Computed values

YAlO3 in Imma by PBEsol -> electron band mass 0.78 mₑ
Hf2WMo3N6 in P3m1, at a pressure of 3 GPa by PBEsol -> V/N 10 Å3/atom
KAsO2 in Pbcm by PW91 -> V/N 19 Å3/atom [experiment: volume = 18.03 Å³/atom (diffraction)]
SnWO5 in Pm by PBEsol (remark: doubtful: the gap is so narrow that the bands may be inverted) -> reciprocal of the direction-averaged inverse hole effective mass 2.118 mₑ
ScGaO3 in P63/mmc by LDA -> V/N 11 Å3/atom
AlB5P6 in Cm, -1.6% uniaxial strain along [100] by PBE -> computed E_gap 0.8 eV
SnSiC2 in P3m1 by RPBE -> reciprocal of the direction-averaged inverse hole effective mass 0.483 mₑ
ZrMoSiGe in P4/mmm by PET-OMAD-S (machine-learned potential) (remark: without LO-TO splitting) -> maximum zone-center phonon frequency (no LO-TO splitting) 323 cm-1
Rb6ClBr5 in C2/m, -0.5% biaxial strain in the (100) plane by PBEsol -> reciprocal of the direction-averaged inverse hole effective mass 1.111 mₑ, E_strain 0.227 meV per atom, average in-plane normal stress (+ tensile, − compressive) -0.183 GPa
Ni2GeSi in P21/m, ε_biax = -0.8% in the (100) plane by PBEsol -> computed E_gap 0.0 eV
WCr3O12 in Pm, +3% equibiaxial strain in (001), other strain components zero by rVV10 -> E_strain 7.455 meV per atom, average in-plane normal stress (+ tensile, − compressive) 2.963 GPa
w-BN in P63mc, ε_[11-20] = -3%, uniaxial by PBE+D3 -> V/N 6 Å3/atom [experiment: unstrained BN (F-43m): volume = 5.91 Å³/atom (diffraction)]
La2TeO6 in R-3 by HSE06@PBE -> computed E_gap 5.6 eV [experiment: La2TeO6 (P212121): band gap = 4.3 eV (powder, diffuse reflectance)]
GaAl3As4 in Amm2, ε_[100] = -1.5%, uniaxial by r2SCAN+D3(BJ)-ATM -> static dielectric constant 11
cubic LiI, at a pressure of 4 GPa by HSE06@PBE -> computed smallest valence-to-conduction band gap at the same k-point 5.868 eV [experiment: LiI (NaCl structure, Fm-3m) at ambient pressure: band gap = 6.1 eV]
tsumoite (BiTe), +2.4% equibiaxial strain in (0001), other strain components zero by PBE+D3(BJ) -> avg. NN distance r_NN 3.133 Å, minimum first-shell distance around Te 3.103 Å, longest Te bond length in the first coordination shell 3.292 Å
HfNbGe2 in R-3m by PBE -> D_calc 9.082 g cm⁻³, avg. NN distance r_NN 2.656 Å, unit cell dimension a 3.753 Å, lattice constant c 18.74 Å, mean Nb-site bond distance (CN = 6) 2.640 Å
WZ InP, ε_biax = +2% in the (0001) plane by PBE+D3(BJ) (remark: without LO-TO splitting) -> maximum zone-center phonon frequency (no LO-TO splitting) 320 cm-1 [experiment: unstrained InP (zinc blende, F-43m): highest zone-centre phonon = 305 cm⁻¹ (single crystal, 300 K, Raman scattering)]
ScNbMo2 in P2/m by r2SCAN -> mean density of states in a window of roughly ±0.2 eV centred on E_F 0.911 states/eV per atom, Fermi-surface average of v_F 4.206 10⁵ m/s
Ba2RuTaO6 in P4/mmm by WC -> mean density of states in a window of roughly ±0.2 eV centred on E_F 0.301 states/eV per atom, spin polarization near the Fermi level -32.87 %, largest atomic spin magnetic moment 0.717 μB
Ga4AlAsPSb3 in P1 by r2SCAN -> V/N 26 Å3/atom
WTaAl4 in Imma by MACE-MPA-0 (machine-learned potential) -> formation energy per atom -0.1 eV/atom
anatase HfO2 by SCAN -> electron band mass 0.60 mₑ
CoNi4Si10 in Immm by LDA -> computed E_gap 0.0 eV
Co3S4 in Fd-3m by PBE -> formation energy per atom -0.5 eV/atom [experiment: formation enthalpy = -358.99 kJ/mol (298 K)]
TaVN2 in P4/mmm, at a pressure of 10 GPa by PBE -> mean density of states in a window of roughly ±0.2 eV centred on E_F 0.727 states/eV per atom, Fermi-surface average of v_F 4.905 10⁵ m/s
HfZr2NbO8 in P-4m2, at 12 GPa by PBE (remark: doubtful) -> mean density of states in a window of roughly ±0.4 eV centred on E_F 0.257 states/eV per atom
AuAgHg2 in Pmm2 by r2SCAN -> total DOS at the Fermi energy 0.316 states/eV per atom
Al3InP4 in Amm2, ε_[100] = +1.5%, uniaxial by PBE (remark: without LO-TO splitting) -> maximum zone-center phonon frequency (no LO-TO splitting) 421 cm-1
HfZr2N3 in P-3m1 by PET-OMat-S (machine-learned potential) -> lowest ω_opt(Γ) (< 0 if imaginary) 111.3 cm-1
delafossite PdCoO2, at a pressure of 3 GPa by PBE -> relative change in volume ΔV/V_0 -1.474 %
MgZn2SeTe2 in Cm by r2SCAN -> D_calc 4.826 g cm⁻³, avg. NN distance r_NN 2.573 Å, unit cell dimension a 15.89 Å, b-axis lattice constant 4.294 Å, lattice constant c 10.24 Å, conventional unit cell angle β 105.4 degrees